Simulation summary

Mo2WSTe3Se2 (space group Cm, no. 8), +1.5% (001) biaxial strain; rVV10 (remark: without LO-TO splitting); top optical phonon: 344 cm-1
Pd3In2Ge (space group P6/mmm); OFR2; density of states within about 0.2 eV of the Fermi level: 0.535 states/eV per atom
ordered Ca0.5Sr0.5Se0.5Te0.5 (space group R3m, no. 160); PBEsol+D3 (remark: without LO-TO splitting); top optical phonon: 213 cm-1
wurtzite indium antimonide (space group P6_3mc, no. 186); PBEsol+D3(BJ); volume: 33 Å³/atom; vs measured: InSb (F-43m): volume = 34.12 Å³/atom (diffraction)
NiZr2Y (space group P4mm, no. 99); PBEsol; lowest optical phonon at the zone centre (negative if imaginary): 82.91 cm⁻¹; resistivity from phonons at 300 K (in the basal plane): 46.16 μΩ cm; resistivity from phonons at 300 K (along c): 67.54 μΩ cm; electron-phonon coupling constant λ: 0.623; electrons' mean free path at 300 K: 2.813 nm
Ga2Ag2LaSr (space group P-3m1, no. 164); r2SCAN+D3(BJ)-ATM; density of states within about 0.2 eV of the Fermi level: 0.875 states/eV per atom
ZnPtHfMg (space group F-43m, no. 216), -0.75% (001) biaxial strain; PBEsol (remark: without LO-TO splitting); top optical phonon: 276 cm-1
RuCs2BrCl5 (space group I4mm, no. 107); r2SCAN; largest spin moment on one atom: 1.434 μB
SnScSbTe4 (space group R3m, no. 160), uniaxial [0001] strain of +2%; SCAN+rVV10; volume: 32 Å³/atom
BiAu2Cs4Sb (space group Amm2, no. 38); r2SCAN50; volume: 43 Å³/atom
SrVAsO6 (space group P312); PBEsol (remark: doubtful); hole mass (harmonic mean over directions): 5.459 m_e
Ag2Zr (space group I4/mmm, no. 139); MS2; density of states within about 0.2 eV of the Fermi level: 0.541 states/eV per atom; mean Fermi velocity: 2.469 10⁵ m/s
SnCd3Te4 (space group I-42m, no. 121); r2SCAN; lowest optical phonon at the zone centre (negative if imaginary): 26.01 cm⁻¹
Nb3B4 (space group Immm, no. 71); PBEsol+DMFT; calculated band gap: 0.0 eV; vs measured: band gap = 0 eV (metallic, no gap)
NiRu3Si2 (space group P-4m2, no. 115); r2SCAN; density: 8.257 g/cm³; mean distance to the nearest neighbour: 2.384 Å; lattice constant a: 3.882 Å; lattice constant c: 5.580 Å; mean distance from the Ru site to its 4 nearest neighbours: 2.397 Å
InHf4MgC2 (space group P-6m2, no. 187); PBEsol; lowest optical phonon at the zone centre (negative if imaginary): 36.41 cm⁻¹; resistivity from phonons at 300 K (in the basal plane): 14.51 μΩ cm; resistivity from phonons at 300 K (along c): 95.66 μΩ cm; electron-phonon coupling constant λ: 0.276; electrons' mean free path at 300 K: 9.205 nm
Sr2H3Br (space group P-3m1, no. 164); r2SCAN; highest zone-centre vibration of the computed cell: 1066 cm⁻¹
YAgCa2 (space group P4mm, no. 99); r2SCAN; energy of formation: -0.1 eV/atom
InAl7N5AsP2 (space group Pm), -1% uniaxial strain along [010]; PBEsol; lowest optical phonon at the zone centre (negative if imaginary): 67.33 cm⁻¹
L10 manganese aluminum; SCAN; density of states within about 0.2 eV of the Fermi level: 0.512 states/eV per atom; mean Fermi velocity: 5.247 10⁵ m/s; spin polarisation near the Fermi level: -47.64 %; largest spin moment on one atom: 2.778 μB; vs measured: MnAl (τ, P4/mmm): ordered moment = 1.94 μB (for Mn)
PtCaP (space group P6_3/mmc, no. 194); PBEsol; density of states within about 0.2 eV of the Fermi level: 0.486 states/eV per atom; shear modulus (Hill average): 38.82 GPa; Young's modulus (Hill average): 103.2 GPa; elastic constant C11: 212.6 GPa; elastic constant C12: 141.5 GPa; elastic constant C13: 48.98 GPa
cesium hexafluorohafnate (space group P-3m1, no. 164); r2SCAN+D3(BJ)-ATM; lowest optical phonon at the zone centre (negative if imaginary): 59.52 cm⁻¹; mean electronic relative permittivity: 2.254; long-wavelength refractive index (mean over directions): 1.501; birefringence (extraordinary less ordinary index): -0.024
FeHfBa2O6 (space group Fm-3m, no. 225); r2SCAN; lattice constant a: 8.108 Å; density: 7.540 g/cm³; mean distance to the nearest neighbour: 2.162 Å
Sr2PtNi3 (space group R-3m), on the lattice of Sr2PtPd3; SCAN+rVV10; density of states within about 0.2 eV of the Fermi level: 0.971 states/eV per atom